1. rhombohedral MgZr$_4$O$_8$ (R$\bar{3}$m): MACE-MPA-0 (machine-learned potential) bulk modulus K 104 GPa
2. trigonal ordered W$_{0.5}$Mo$_{0.5}$N (P$\bar{3}$m1), [0001]–[11$\bar{2}$0] shear strain: +5.4%: PET-OMat-S (machine-learned potential) total energy per atom referenced to zero strain 25.98 meV/atom, shear stress 14.99 GPa
3. monoclinic ordered W$_{0.75}$Mo$_{0.25}$O$_3$ (Cm): DFT (PBEsol) (remark: doubtful) CBM effective mass 0.37 mₑ
4. TiO2 (P63/mmc): rigid-ion Morse (force field) volume 23.3 Å3/atom; vs experiment: TiO2 (P42/mnm): volume = 10.41 Å³/atom (diffraction)